Simulation summary

BrHIK (No. 6) | DFT (LDA) | volume: 33.1 Å³ per atom
Al₃Ba₃Ge₂O₁₄Sb (No. 150) | DFT-r2SCAN | volume: 14.2 Å³ per atom
In₂NiSc₂ (No. 69) | DFT-r2SCAN (remark: doubtful: the k-mesh, or the interpolation on it, may be too coarse) | volume: 20.3 Å³ per atom
Zr3SiSe (Cmcm), +1.6% biaxial strain in the (001) plane | DFT-PBEsol | volume: 20.5 Å³ per atom
CaFr₂I₆Zn (No. 164) | DFT-r2SCAN | volume: 44.1 Å³ per atom
VTi3Si2Ge2 (Pm) | SevenNet-0 (machine-learned potential) | volume: 15.0 Å³ per atom
GaZr (No. 123) | DFT (LDA) | volume: 17.7 Å³ per atom [lab value: GaZr (I41/amd): volume 19.20 Å³/atom (diffraction)]
Na₂Pd₃ (No. 12) | HISS | volume: 20.7 Å³ per atom